{"compound": "Mo8Nb", "space_group": "#139", "method": "PBEsol", "electronic DOS in a window of about ±0.4 eV centered on the Fermi energy [states/eV per atom]": 0.587}
{"compound": "InNi8Sc3", "space_group": "#156", "system": "neutral Ni monovacancy (VNi) (site 1 of 4), 36-atom cell", "method": "HSE06", "electronic DOS in a window of about ±0.4 eV centered on the Fermi energy [states/eV per atom]": 0.463}
{"compound": "La2AsSe", "space_group": "I41/amd", "system": "Sn substituting for As, 1 in 8", "method": "r2SCAN", "electronic DOS in a window of about ±0.4 eV centered on the Fermi energy [states/eV per atom]": 0.388}
{"compound": "Ga2NP", "space_group": "#26", "method": "HSE06", "mean atomic volume [Å³ per atom]": 15}
{"compound": "(101) ZnAcAsO surface", "space_group": "#129", "system": "11.3 Å film", "method": "HSE06", "EA [eV]": 1.3}
{"compound": "(100) Al2Ru3B2 surface", "space_group": "#65", "system": "6.0 Å film", "method": "HSE06", "work function φ [eV]": 4.1}
{"compound": "Mg2Rh3In", "space_group": "Cmmm", "system": "(100) surface, 11.0 Å film", "method": "r²SCAN+D3(BJ)", "electronic DOS in a window of about ±0.2 eV centered on the Fermi energy [states/eV per atom]": 0.453}
{"compound": "CoNb3S6", "space_group": "P6322", "system": "Cd substituting for Co, 1 in 4", "method": "HSE06", "electronic DOS in a window of about ±0.4 eV centered on the Fermi energy [states/eV per atom]": 0.158}
{"compound": "(010) PdPtBa2 surface", "space_group": "#11", "system": "6.9 Å film", "method": "LDA", "ionization energy [eV]": 2.3}
{"compound": "CdNaSb", "space_group": "#129", "system": "neutral Cd antisite on the Sb site (CdSb), 24-atom cell, from the pure elements", "method": "PBEsol", "remark": "doubtful", "ΔEf [eV]": 1.1}
{"compound": "PdNi2Al3", "space_group": "P4/mmm", "system": "(110) surface, 10.3 Å film", "method": "HSE03", "work function φ [eV]": 4.9}
{"compound": "brownmillerite-type In2Sr2O5", "system": "Ti incorporated on the In sublattice (TiIn) (6-fold site), 1 in 8", "method": "r2SCAN", "calculated widest band gap in the vicinity of the Fermi level [eV]": 2.208, "calculated electronic gap between occupied and empty levels [eV]": 0.000}
{"compound": "MgGa2SiN4", "space_group": "I-42m", "system": "(100) surface, 4.5 Å film", "method": "r2SCAN", "work function φ [eV]": 5.8}
{"compound": "AuMgBa", "system": "(101) slab, about 12 Å thick (on the ordered crystal's own axes), with Ge for the outermost Au", "method": "HSE06", "calculated band gap Eg [eV]": 0.0}
{"compound": "Heusler SnCuRh2", "space_group": "#225", "system": "Ru incorporated on the Rh sublattice (RuRh), 1 in 16", "method": "HSE06", "electronic DOS in a window of about ±0.4 eV centered on the Fermi energy [states/eV per atom]": 0.322}
{"compound": "NbWSi2C4", "space_group": "P3m1", "system": "(11-20) surface, 4.7 Å film", "method": "HSE06", "work function φ [eV]": 4.3}
{"compound": "W2Ta2S7Te", "space_group": "#1", "system": "vanadium incorporated on the Ta sublattice (4-fold site), 1 in 4", "method": "HSE06+D3(BJ)", "remark": "doubtful: it includes the strain energy of another functional's geometry", "energy of substitution [eV]": 0.3}
{"compound": "rhombohedral NiLaO3", "system": "Rh incorporated on the Ni sublattice (RhNi), 25% Rh", "method": "r²SCAN-L", "electronic DOS in a window of about ±0.4 eV centered on the Fermi energy [states/eV per atom]": 0.373, "DOS spin polarization near EF [%]": 41.57, "total spin magnetic moment of the cell [Bohr magnetons]": 3.001, "largest on-site spin moment [Bohr magnetons]": 1.241}
{"compound": "(100) MoCs2OCl5 surface", "space_group": "#107", "system": "14.3 Å film", "method": "HSE06", "EA [eV]": 4.1}
{"compound": "(10-10) Al4NiLaGe2 surface", "space_group": "#166", "system": "4.7 Å film", "method": "r2SCAN", "electronic DOS in a window of about ±0.2 eV centered on the Fermi energy [states/eV per atom]": 0.475}
{"compound": "CsCl-type LaTl", "space_group": "Pm-3m", "system": "(110) surface, 11.1 Å film", "method": "PBEsol", "work function φ [eV]": 3.0}
{"compound": "Bi2Se2Te", "space_group": "#160", "system": "ultrathin sheet, 1 layer", "method": "evGW0@PBEsol", "calculated lowest direct bandgap [eV]": 1.862, "experiment": "bulk Bi2Se2Te (alloy, R-3m): band gap 0.25 eV (ARPES at 10-80 K)"}
{"compound": "Sn2Pb3SeTe4", "space_group": "#139", "method": "BEEF-vdW", "calculated band gap Eg [eV]": 0.2}
{"compound": "Pd5InSb", "space_group": "P4/mmm", "system": "Zn substituting for Pd (12-fold site), 1 in 20", "method": "PBEsol", "electronic DOS in a window of about ±0.4 eV centered on the Fermi energy [states/eV per atom]": 0.316}